Computed values

orthorhombic Sc8BiSbTe6 in Fmm2, -2% axial strain in the [010] direction / SevenNet-0 (machine-learned potential) / volume: 26 Å³ per atom
monoclinic Sr2Pd2Ag intermetallic in C2/c / HSE06 hybrid DFT / volume: 25 Å³ per atom
monoclinic Au2CuSn4 intermetallic in C2/m, at 1 GPa / MACE-MPA-0 (machine-learned potential) / volume: 22 Å³ per atom
tetragonal Sc3RhCo2 intermetallic in I4/mmm / MACE-MPA-0 (machine-learned potential) / volume: 16 Å³ per atom
monoclinic Ag2PdSn intermetallic in P21/m / r2SCAN meta-GGA / volume: 18 Å³ per atom
trigonal Co3NiGa2 intermetallic in P-3m1 / PET-OMat-S (machine-learned potential) / volume: 12 Å³ per atom
triclinic C6H18N8O6S2 in P-1 / r2SCAN+D3(BJ) (remark: doubtful: the cell isn't fully relaxed) / volume: 9 Å³ per atom [lab value: volume = 9.19 Å³/atom (100 K, diffraction)]
trigonal Y2H2BrI3 in P-3m1, ordering with P-3m1 symmetry, 5% of pairs unlike / rev-vdW-DF2 / volume: 25 Å³ per atom
γ-SeO2, biaxially strained by -1% in the (001) plane / rev-vdW-DF2 / volume: 14 Å³ per atom [lab value: unstrained SeO2 (P42/mbc): volume = 14.65 Å³/atom (173 K, diffraction)]
trigonal sodium indium hafnium fluoride (NaInHfF6) in P312, biaxially strained by +3% in the (10-10) plane / WC / volume: 19 Å³ per atom
cubic Kr in Fm-3m / r2SCAN+D3(BJ) / volume: 46 Å³ per atom
triclinic LiBaSbICl5 in P1 / r2SCAN meta-GGA / volume: 31 Å³ per atom
monoclinic C3H9ClSi in P21/m, at 2 GPa / HSE06+D3 / volume: 10 Å³ per atom [lab value: C3H9ClSi (P21/m) at ambient pressure: volume = 11.72 Å³/atom (157 K, diffraction)]
rhombohedral magnesium lutetium bismuth oxide (Mg2LuBiO6) in R3 / DFT (PBEsol) / volume: 12 Å³ per atom
A15 Nb3In / r2SCAN meta-GGA / volume: 19 Å³ per atom [lab value: volume = 18.64 Å³/atom (diffraction)]
monoclinic calcium lanthanum platinum silicide (CaLa3Pt2Si2) in Pm / r2SCAN meta-GGA / volume: 26 Å³ per atom
AgAlS2 in P3m1 / DFT-LDA / volume: 18 Å³ per atom [lab value: volume = 18.14 Å³/atom (diffraction)]
rhombohedral MgLuPd4In2 intermetallic in R-3m / MACE-MPA-0 (machine-learned potential) / volume: 18 Å³ per atom
tetragonal Ti2Ag3 intermetallic in I4/mmm, at 5 GPa / r2SCAN meta-GGA / volume: 17 Å³ per atom
orthorhombic Hf4Ti2SiGe3 in Amm2, +2.4% axial strain in the [100] direction / MACE-MPA-0 (machine-learned potential) / volume: 18 Å³ per atom
orthorhombic barium gadolinium nickel oxide (BaGd2NiO5) in Immm / PET-OMat-S (machine-learned potential) / volume: 14 Å³ per atom [lab value: volume = 14.07 Å³/atom (diffraction)]
rhombohedral hafnium vanadium oxide (HfV3O6) in R-3 / DFT (PBEsol) / volume: 12 Å³ per atom
rhombohedral Ga7P2Bi2Sb3 in R3m, at 6 GPa / PET-MAD-S 1.6 (machine-learned potential) / volume: 25 Å³ per atom
rhombohedral yttrium indium aluminum nitride (YIn3AlN5) in R3m / DFT (PBEsol) / volume: 15 Å³ per atom